Simulation summary

compound  space group  case  theory  remark  result  measured
BeNi2O4  Fd-3m  -  PBE+U  -  net spin moment 0.29 μ_B/atom  -
K4MoPtF12  R-3m  -  HSE06  -  theoretical band-gap energy 2.27 eV  -
Nb3Au  Pm-3n  -  PBE  doubtful: it includes the strain energy of another functional's geometry  formation energy per atom -0.07 eV atom⁻¹  -
delafossite LaCuO₂  No. 166  -0.75% equibiaxial strain in (0001)  PBE  -  average volume per atom 18.2 A^3/atom  unstrained LaCuO2 (R-3m): volume = 18.10 Å³/atom (diffraction)
YSc₂In₂N₅  No. 44  uniaxial strain ε = +1% along [100]  r2SCAN  -  conduction-band effective mass 0.32 m_e  -
Al2Cu  P-3m1  +0.5% uniaxial strain along [1-100]  revPBE  -  lowest zone-center optical phonon frequency (negative if imaginary) 153.4 1/cm  -
In₂CuSn  No. 225  -  MACE-MPA-0 (machine-learned potential)  doubtful: the cell is unstable against strain in DFT  elastic tensor component C11 39.57 GPa; elastic tensor component C12 48.67 GPa; elastic tensor component C44 -16.47 GPa  -
ordered Zr₀.₂₅Hf₀.₇₅O₂  No. 21  +1% equibiaxial strain in (010)  PET-OMat-S+D3(BJ) (machine-learned potential)  -  average volume per atom 14.2 A^3/atom  -
Cu₃In₃N₂Bi₂  No. 99  -  PBE  -  formation energy per atom 0.39 eV atom⁻¹  -
BaSrTi₂O₆  No. 123  uniaxial strain ε = +2% along [110]  rigid-ion Morse (force field)  -  average volume per atom 12.5 A^3/atom  -
SnHfSe4  Cmmm  -  revTPSS  doubtful: it includes the strain energy of another functional's geometry  formation energy per atom -0.72 eV atom⁻¹  -
HfWO5  Pmma  -  PBEsol  -  average volume per atom 12.5 A^3/atom  -
MoNbAg₂Al₄  No. 25  -0.8% equibiaxial strain in (100)  PET-MAD-S 1.6 (machine-learned potential)  -  strain energy Es 1.287 meV per atom; mean biaxial stress (tension positive) -1.698 GPa  -
β-HfMo2O8  C2/c  +2% biaxial strain in the (001) plane  PBEsol  -  average volume per atom 13.0 A^3/atom  -
In₃Al₂GaSe₆  -  free-standing 2D crystal, biaxial in-plane strain ε = +1.5%  PBEsol  doubtful  valence band maximum below the vacuum level 6.14 eV  -
wurtzite ZnO  -  uniaxial strain ε = +1% along [11-20]  PET-MAD-S 1.6 (machine-learned potential)  without LO-TO splitting  maximum zone-center phonon frequency (no LO-TO splitting) 541 1/cm  ZnO (P63mc): highest zone-centre phonon = 552 cm⁻¹ (the silent B1 mode, at 10 K, by inelastic neutron scattering, on a single crystal)
HfTaC₂  No. 10  ordered P4/mmm structure  PBE  -  theoretical band-gap energy 0.00 eV  -
AgInP2C2  P-3m1  at 3 GPa  PET-OMAD-S (machine-learned potential)  -  average volume per atom 13.8 A^3/atom  -
MnFePd₃Ni₃  No. 99  -  LDA  -  mean density of states in a window of roughly ±0.2 eV centred on EF 0.754 states/eV per atom; spin polarization near the Fermi level -30.75 %; maximum atom-resolved spin moment 3.507 μB  -
PtHgSeTe  No. 123  -  PET-OMAD-S (machine-learned potential)  -  compression modulus 102 GPa  -
MoSTe  No. 160  -2.4% equibiaxial strain in (0001)  r²SCAN+D3(BJ)  -  average volume per atom 20.5 A^3/atom  -
GeSb₂Se₂Te₂  No. 44  -  PET-OMat-S (machine-learned potential)  -  lowest zone-center optical phonon frequency (negative if imaginary) -76.55 1/cm  -
Sr₂ZrPbO₆  No. 123  -  SevenNet-l3i5 (machine-learned potential)  -  Voigt–Reuss–Hill shear modulus 68.24 GPa; VRH-averaged elastic modulus E 174.7 GPa; elastic tensor component C11 221.2 GPa; elastic tensor component C12 104.8 GPa; elastic tensor component C13 71.20 GPa; elastic tensor component C33 252.5 GPa  -
Mn₂Ni₂Ir₂O₉  No. 165  -  PBE+U  -  average volume per atom 10.9 A^3/atom  -